Compound & Space group & Theory & Result & experiment \\
\hline
hexagonal La3MgAlS7 & P6_3 & DFT (r2SCAN) & dE_g/dP -44.6 meV/GPa; theoretical hydrostatic deformation potential of the gap (dE_g/dlnV) 2.59 eV; theoretical volume deformation potential of the minimum direct band gap 2.02 eV; bulk modulus (K) 58.0 GPa & - \\
orthorhombic Rb4Mg3H10 & Cmce & DFT (r2SCAN) & dE_g/dP 44.2 meV/GPa; theoretical hydrostatic deformation potential of the gap (dE_g/dlnV) -0.99 eV; theoretical volume deformation potential of the minimum direct band gap -1.18 eV; bulk modulus (K) 22.3 GPa & - \\
monoclinic Sr2PtTeO6 & C2/m & DFT (r2SCAN) & dE_g/dP 37.2 meV/GPa; theoretical hydrostatic deformation potential of the gap (dE_g/dlnV) -4.48 eV; theoretical volume deformation potential of the minimum direct band gap -4.50 eV; bulk modulus (K) 120 GPa & - \\
C12H15ClN2OS & P-1 & r2SCAN+rVV10 & dE_g/dP -109 meV/GPa; theoretical hydrostatic deformation potential of the gap (dE_g/dlnV) 1.21 eV; theoretical volume deformation potential of the minimum direct band gap 1.28 eV; bulk modulus (K) 11.1 GPa & - \\
rhombohedral CaSnO3 & R-3 & DFT (r2SCAN) & dE_g/dP 43.5 meV/GPa; theoretical hydrostatic deformation potential of the gap (dE_g/dlnV) -5.84 eV; theoretical volume deformation potential of the minimum direct band gap -6.55 eV; bulk modulus (K) 134 GPa & CaSnO3 (Pnma): bulk modulus 166 GPa (powder, ultrasonic interferometry) \\
monoclinic Cu2TeSe3 & Cc & DFT (r2SCAN) & dE_g/dP 5.3 meV/GPa; theoretical hydrostatic deformation potential of the gap (dE_g/dlnV) -0.22 eV; theoretical volume deformation potential of the minimum direct band gap -0.53 eV; bulk modulus (K) 42.1 GPa & - \\
monoclinic C7H4N2O2Se & P2_1 & r2SCAN+rVV10 & dE_g/dP -177 meV/GPa; theoretical hydrostatic deformation potential of the gap (dE_g/dlnV) 2.45 eV; theoretical volume deformation potential of the minimum direct band gap 2.45 eV; bulk modulus (K) 13.9 GPa & - \\
triclinic Cr2Ti3Nb(PO4)6 & P1 & r2SCAN+U & dE_g/dP -18.9 meV/GPa; theoretical hydrostatic deformation potential of the gap (dE_g/dlnV) 2.38 eV; theoretical volume deformation potential of the minimum direct band gap 2.44 eV; volume dependence of the magnetic moment, ∂ln m/∂ln V 0.24; bulk modulus (K) 126 GPa & - \\
BaCu2Te2 & Fddd & r2SCAN+rVV10 & dE_g/dP -21.0 meV/GPa; theoretical hydrostatic deformation potential of the gap (dE_g/dlnV) 1.10 eV; theoretical volume deformation potential of the minimum direct band gap 1.10 eV; bulk modulus (K) 52.4 GPa & - \\
Na14Mn2O9 & P-3 & r2SCAN+U & dE_g/dP 24.4 meV/GPa; theoretical hydrostatic deformation potential of the gap (dE_g/dlnV) -1.40 eV; theoretical volume deformation potential of the minimum direct band gap -1.44 eV; volume dependence of the magnetic moment, ∂ln m/∂ln V 0.01; bulk modulus (K) 57.6 GPa & - \\
alpha-Na2PtO3 & - & DFT (r2SCAN) & dE_g/dP 30.3 meV/GPa; theoretical hydrostatic deformation potential of the gap (dE_g/dlnV) -3.27 eV; theoretical volume deformation potential of the minimum direct band gap -2.96 eV; bulk modulus (K) 108 GPa & - \\
monoclinic CaCuScTe3 & P2_1/m & r2SCAN+rVV10 & dE_g/dP -32.7 meV/GPa; theoretical hydrostatic deformation potential of the gap (dE_g/dlnV) 1.45 eV; theoretical volume deformation potential of the minimum direct band gap 0.76 eV; bulk modulus (K) 44.4 GPa & - \\